Calculations on BiOsCa2O6 (R-3, #148) ((0001) biaxial strain, ε = -2%) with hybrid DFT (HSE06) yield a magnetic moment per atom of 0.30 μB/atom.
With AM05, we obtain for TaSn2MnO8 (Imm2, #44) a magnetic moment per atom of 0.33 μB/atom.
With DFT (PBEsol), we obtain for Ag7V5 (C2/m, #12) a magnetic moment per atom of 0.17 μB/atom.
Calculations on TaW2Mo3Co7 (R3m) with v2-sregTM yield a magnetic moment per atom of 0.21 μB/atom.
With DFT (PBEsol), we obtain for CoMn3Y2Si4 (P-4m2, #115) a magnetic moment per atom of 0.50 μB/atom.
With hybrid DFT (HSE06), we obtain for FeRh4ZnPb2 (P4/mmm) a magnetic moment per atom of 0.49 μB/atom.
With DFT (LDA), we obtain for LaCoGe (P4/nmm) a magnetic moment per atom of 0.14 μB/atom.
Calculations on Fe3DyB2 (P6/mmm, #191) with PBEsol+SOC yield a magnetic moment per atom of 1.19 μB/atom.
Calculations on Ir2FeIn (Fm-3m, #225) (fixed MgFeIr2 cell) with SOGGA yield a magnetic moment per atom of 1.05 μB/atom.
Calculations on Al6Eu2LaGe6 (P-31m, #162) with PBEsol+U+SOC yield a magnetic moment per atom of 0.93 μB/atom.
With BEEF-vdW, we obtain for Rh3NiGa2 (P-3m1) (-1% uniaxial strain along [1-100]) a magnetic moment per atom of 0.24 μB/atom.
With DFT (r2SCAN), we obtain for TiTa2HfO8 (P2/m, #10) (pressure: 2.5 GPa) a magnetic moment per atom of 0.16 μB/atom.
Calculations on RuCoFeGe (R3m, #160) with hybrid DFT (HSE06) yield a magnetic moment per atom of 1.25 μB/atom. As measured, RuCoFeGe (F-43m) has a saturation moment per atom of 1.25 μB (5 K, isothermal magnetisation).
With DFT (PBEsol), we obtain for BaNaNiF6 (C2) a magnetic moment per atom of 0.11 μB/atom.
With DFT (r2SCAN), we obtain for PtCo5Ni4 (P3m1) a magnetic moment per atom of 1.25 μB/atom.
With DFT (PBEsol), we obtain for Fe7Co (Fm-3m, #225) (remark: doubtful) a magnetic moment per atom of 0.38 μB/atom.
Calculations on HgEu (R-3m, #166) with hybrid DFT (HSE06) yield a magnetic moment per atom of 3.77 μB/atom.
With PBEsol+SOC, we obtain for LaNiO6Br (P312) (remark: not the ground state) a magnetic moment per atom of 0.22 μB/atom.
Calculations on K4CuP2 (R-3m) with DFT (PBEsol) yield a magnetic moment per atom of 0.14 μB/atom.
With DFT (PBEsol), we obtain for MnNaRbH6 (F-43m, #216) (fixed KNaMnH6 cell) a magnetic moment per atom of 0.33 μB/atom.
Calculations on Al3Cu2IrMn3 (P-62m, #189) (pressure: 12 GPa) with DFT (LDA) yield a magnetic moment per atom of 1.02 μB/atom.
With DFT (PBEsol), we obtain for AgNi6Rh (P4/mmm, #123) (fixed RhNi6Cu cell) a magnetic moment per atom of 0.51 μB/atom.
Calculations on Au3AgCo3 (I4mm, #107) with v2-sregTM yield a magnetic moment per atom of 0.75 μB/atom.
Calculations on CuPtFe (Imm2, #44) (uud state) with DFT (PBEsol) yield a magnetic moment per atom of 0.35 μB/atom.
With DFT (PBEsol), we obtain for Ga2Mn (P4/mmm, #123) a magnetic moment per atom of 0.42 μB/atom.
With DFT (PBEsol), we obtain for RhCo4 (I4/m, #87) (pressure: 4 GPa) a magnetic moment per atom of 1.46 μB/atom.
Calculations on ZnIr2Fe (R-3m, #166) (spin-parallel state) with DFT (r2SCAN) yield a magnetic moment per atom of 0.91 μB/atom.
With DFT (r2SCAN), we obtain for CoMnP (P-62m, #189) a magnetic moment per atom of 1.06 μB/atom. Experimentally, CoMnP (Pnma) has a saturation moment per atom of 1.01 μB (powder, magnetization).
Calculations on Rh3Mn2P (P-3m1, #164) with DFT (PBEsol) yield a magnetic moment per atom of 1.55 μB/atom.
Calculations on CrKF6 (R-3, #148) (spin-parallel state) with HISS yield a magnetic moment per atom of 0.12 μB/atom.
With hybrid DFT (HSE06), we obtain for NiCo2Fe5 (R3m, #160) a magnetic moment per atom of 2.49 μB/atom.
Calculations on FeRh4 (R-3m, #166) (pressure: 12 GPa) with PBEsol+SOC yield a magnetic moment per atom of 0.48 μB/atom.